Calculated properties

With PBE+D3(BJ), we obtain for Sn$_3$S$_2$Se$_4$ [C2/m] (remark: without LO-TO splitting) a highest zone-center phonon of 291 cm⁻¹.
With PBEsol, we obtain for an ultrathin sheet of zirconium diselenide an electron affinity of 5.20 eV.
Calculations on Ge7C [Pmn21] with PET-OMAD-S (machine-learned potential) yield an elastic Debye temperature of 343.4 K.
With PBEsol, we obtain for WMoS3O [Imm2] a volume of 16.2 Å³ per atom.
Calculations on MoHfCN [P3m1] with MACE-MPA-0 (machine-learned potential) (remark: without LO-TO splitting) yield a highest zone-center phonon of 484 cm⁻¹.
With PBEsol, we obtain for an ultrathin sheet of SnSSe (+4.8% in-plane biaxial strain) (remark: without LO-TO splitting) a highest zone-center phonon of 294 cm⁻¹.
Calculations on AlGa$_3$N$_2$As$_2$ [Cmm2] with PBEsol+SOC yield a density of states within about 0.2 eV of the Fermi level of 0.130 states/eV per atom.
With PW91, we obtain for Cu2Pt3 [P-3m1] a density of states within about 0.2 eV of the Fermi level of 1.333 states/eV per atom.
Experimentally, FeF2 (amorphous) has a saturation moment per atom of 1.3 μB (film, approximate; saturated at high field, below 21 K, magnetization). Calculations on rutile FeF2 [P42/mnm] (-1% uniaxial strain along [100]) with r2SCAN0 yield a magnetic moment of 0.00 μB per atom.
Calculations on InBSb$_2$ [P3m1] (biaxially strained by -0.8% in the (11-20) plane) with PBEsol (remark: doubtful: the k-mesh, or the interpolation on it, may be too coarse) yield a density of states within about 0.2 eV of the Fermi level of 0.259 states/eV per atom.
With PET-MAD-S 1.6 (machine-learned potential), we obtain for V$_3$Na$_2$S$_6$Te [P-62m] a lowest optical phonon at the zone centre (negative if imaginary) of 47.69 cm⁻¹.
Calculations on InAlO3 [R32] (-3.6% biaxial strain in the (10-10) plane, other dimensions held) with PBE yield an energy relative to the unstrained cell of 41.32 meV/atom and a mean in-plane stress, positive in tension of -17.87 GPa.
Calculations on Co$_9$Fe [P-6m2] (uniaxially strained by +1.5% along [1-100]) with PBEsol yield a density of states within about 0.2 eV of the Fermi level of 0.935 states/eV per atom, a spin polarisation near the Fermi level of -62.59 % and a largest spin moment on one atom of 2.456 μB.
Calculations on TiZrHf$_2$O$_8$ [P2] ([001] axis strained by +1.6%, remaining dimensions unchanged) with PBE yield a calculated smallest direct gap of 2.973 eV.
With PBE, we obtain for Al$_2$B$_3$N$_5$ [Cm] (biaxially strained by -4.5% in the (001) plane) an energy relative to the unstrained cell of 66.33 meV/atom and a mean in-plane stress, positive in tension of -27.66 GPa.
Calculations on WVN$_2$ [Imm2] (uniaxially strained by -1% along [100]) with PBEsol yield a volume of 9.3 Å³ per atom.
Calculations on Ga$_2$PAs [P3m1] (uniaxially strained by -0.8% along [0001]) with PET-OMat-S+D3(BJ) (machine-learned potential) yield an energy relative to the unstrained cell of 0.631 meV/atom and a uniaxial stress, positive in tension of -1.199 GPa.
With PBEsol, we obtain for Ni3Se2 [R32] (on the lattice of Ni3S2) a mean distance to the nearest neighbour of 2.220 Å and a mean distance from the Se site to its 6 nearest neighbours of 2.274 Å.
With PBEsol, we obtain for PdScCu$_2$ [P4/mmm] a formation energy of -0.35 eV per atom.
Calculations on Co$_2$Ba$_2$CsF$_9$ [R3m] with PBE+U yield a largest spin moment on one atom of 2.780 μB.
With MACE-MPA-0 (machine-learned potential), we obtain for Ni$_2$Pt$_3$CoFe$_2$ [Pmm2] (biaxially strained by +0.5% in the (001) plane) a volume of 13.3 Å³ per atom.
Calculations on an ultrathin sheet of InSbSeTe$_2$ with HSE03 yield a calculated band gap of 0.99 eV.
Experiment gives MgO (Fm-3m) a volume of 9.34 Å³/atom (diffraction). Calculations on MgO [Fm-3m] with r2SCAN yield a volume of 9.3 Å³ per atom.
Calculations on PbSn$_2$Si$_5$ [Cmm2] (same cell size and shape as Sn$_2$GeSi$_5$) with r2SCAN yield a calculated band gap of 0.00 eV.